At the r2SCAN+SOC level, ordered Mg0.25Zn0.75Te in No. 38 shows a formation energy from the elements of -0.7 eV per atom.

According to vdW-DF, RbAuS2 in P4/mbm (remark: doubtful: it includes the strain energy of another functional's geometry) has a formation energy from the elements of -0.7 eV per atom.

According to r2SCAN, cesium germanium bromide (CsGeBr3) in No. 62 has a formation energy from the elements of -1.3 eV per atom.

At the PBEsol level, ordered ZnS0.25Se0.5Te0.25 in No. 160 shows a formation energy from the elements of -0.6 eV per atom.

According to PET-OMAD-S (machine-learned potential), defect chalcopyrite zinc aluminum selenide has a formation energy from the elements of -0.8 eV per atom.

At the HSE06 level, As2Cu2K in No. 139 shows a formation energy from the elements of -0.3 eV per atom.

At the r2SCAN level, barium molybdate (BaMoO4) in No. 63 shows a formation energy from the elements of -2.8 eV per atom. As measured, BaMoO4 (scheelite, tetragonal, I41/a) has a formation enthalpy of -1548 kJ/mol (powder, 298.15 K, solution calorimetry).

At the r2SCAN+D3(BJ)-ATM level, Ti5TaAu2 in P-4m2 shows a formation energy from the elements of -0.4 eV per atom.